Task: estimate the PBEsol result for Sb_S (site 3 of 4) in Cd6 S4 Se3 Zn1 (R3m) (1 in 12) (remark: doubtful: it relaxed to a cell whose proportions differ from the given one's by over 8%).
Answer: computed widest band gap in the vicinity of the Fermi level 0.234 eV and computed HOMO-LUMO gap 0.000 eV

Q: What does DD-RSH-CAM give for Ge1 Hf1 O4 (I4₁/a)?
A: The computed widest band gap in the vicinity of the Fermi level is 7.763 eV and the computed HOMO-LUMO gap is 7.763 eV.

Q: What does r²SCAN+D3(BJ) give for Ga8 S2 Se5 Te1 (P3m1)?
A: The computed widest band gap in the vicinity of the Fermi level is 0.864 eV and the computed HOMO-LUMO gap is 0.864 eV.

Task: estimate the AM05 result for glaserite-type K₃ScV₂O₈.
Answer: computed widest band gap in the vicinity of the Fermi level 3.094 eV and computed HOMO-LUMO gap 3.094 eV

Task: estimate the HSE06 result for a neutral Al-on-Ga antisite (next to 4 As) in Ga2Al3PAs4 (Imm2) (30-atom cell).
Answer: computed widest band gap in the vicinity of the Fermi level 2.110 eV and computed HOMO-LUMO gap 2.110 eV

Q: What does HSE06 give for Sn_Ga (site 2 of 3) in Al1 Ga5 Sb6 (Pmm2) (1 in 10)?
A: The computed widest band gap in the vicinity of the Fermi level is 0.547 eV and the computed HOMO-LUMO gap is 0.000 eV.

Q: What does RS-DDH give for Ni substituting for Zr in monoclinic ZrO2 (P21/c) (1 in 8) (remark: doubtful)?
A: The computed widest band gap in the vicinity of the Fermi level is 2.741 eV.
In experiments on undoped ZrO2 (P21/c), the band gap is 5.5 eV.

Task: estimate the r2SCAN result for S_Br in Br2 Cu1 Li4 N1 (Immm) (1 in 10).
Answer: computed widest band gap in the vicinity of the Fermi level 1.595 eV and computed HOMO-LUMO gap 0.000 eV